DFT results

## Pb<sub>2</sub>FeNbO<sub>6</sub> (Amm2), on the lattice of Ba2FeNbO6
PBE results
electronic DOS in a window of about ±0.2 eV centered on the Fermi energy: 0.247 states/eV per atom
degree of spin polarisation around E<sub>F</sub>: -66.92 %
highest spin moment of any atom: 3.630 μ_B
experimental value: unstrained PbFe0.5Nb0.5O3 (alloy, rhombohedral perovskite, R3): ordered moment 0.8 μB (polycrystal, for Fe, 77 K, neutron diffraction)

## Ba<sub>2</sub>Pd<sub>7</sub>Hg<sub>3</sub>O<sub>14</sub> (C2/m), -1.2% uniaxial strain along [001]
PBE results
distance from Hg to its farthest first-shell neighbor: 2.424 Å
mean ε<sub>trans</sub>: 0.646 %

## LaNi<sub>2</sub>Ge<sub>2</sub> (I4/mmm)
r2SCAN results
lowest zone-centre optic mode frequency (negative when imaginary): 22.55 cm-1

## PdIr<sub>3</sub>GeSi<sub>3</sub> (Pm)
SevenNet-l3i5 (machine-learned potential) results
formation enthalpy: -0.58 eV atom⁻¹

## Tl (P6<sub>3</sub>/mmc), -0.5% biaxial strain in the (0001) plane
PBE results
electronic DOS in a window of about ±0.2 eV centered on the Fermi energy: 0.447 states/eV per atom
mean Fermi velocity ⟨v<sub>F</sub>⟩: 10.65 10⁵ m/s
strain energy: 0.294 meV atom⁻¹
mean in-plane stress (negative in compression): -0.235 GPa

## BiSbS<sub>3</sub> (C2), +3.6% biaxial strain in the (100) plane
PBE results
atomic volume: 30.3 Å³ per atom

## ordered PbZr<sub>0.5</sub>Hf<sub>0.5</sub>O<sub>3</sub> (P4mm)
PBE results
m<sub>e</sub>*: 0.33 m_e

## Hg<sub>2</sub>BiBr (P3m1)
PBE results
volumetric mass density: 8.284 g/cm^3
mean nearest-neighbour distance: 2.914 Å
length of lattice vector a: 4.512 Å
lattice parameter c: 7.844 Å
average nearest-neighbor distance at the 6-coordinate Bi site: 3.062 Å

## rutile-type CaBr<sub>2</sub> (P4<sub>2</sub>/mnm), +2% uniaxial strain along [110]
PBEsol results
length of lattice vector a: 6.819 Å
lattice parameter c: 4.283 Å
volumetric mass density: 3.334 g/cm^3
mean nearest-neighbour distance: 2.870 Å
minimum first-shell coordination distance d<sub>min</sub> of Ca: 2.859 Å
distance from Ca to its farthest first-shell neighbor: 2.933 Å
experimental value: unstrained CaBr2 (Pnnm): density 3.353 g/cm³ (given as specific gravity)

## MgO<sub>2</sub> (Pa-3), +0.5% biaxial strain in the (110) plane
LDA results
theoretical smallest direct gap: 4.092 eV
experimental value: MgO2 (Pa-3): optical gap 4.41 eV (nanostructure, UV-Vis absorption)

## GaAl2Sb3 (Cm)
PET-MAD-S 1.6 (machine-learned potential) results
atomic volume: 29.3 Å³ per atom

## MgCd<sub>2</sub>Se<sub>3</sub> (P2<sub>1</sub>)
mBJ results
hole effective mass (harmonic mean over directions): 0.594 m_e

## ordered W<sub>0.75</sub>Mo<sub>0.25</sub>SSe (Pm), +0.75% uniaxial strain along [010]
PBE results
remark: doubtful
m<sub>e</sub>*: 0.66 m_e

## Lu2Sc2Si3 (P-6m2)
PBE results
theoretical energy band gap: 0.00 eV

## ordered In<sub>0.625</sub>Ga<sub>0.375</sub> (Pmmm)
PET-MAD-S 1.6 (machine-learned potential) results
atomic volume: 23.2 Å³ per atom

## AuScZn<sub>2</sub> (Fm-3m)
PBEsol results
electronic DOS in a window of about ±0.2 eV centered on the Fermi energy: 0.305 states/eV per atom
mean Fermi velocity ⟨v<sub>F</sub>⟩: 6.585 10⁵ m/s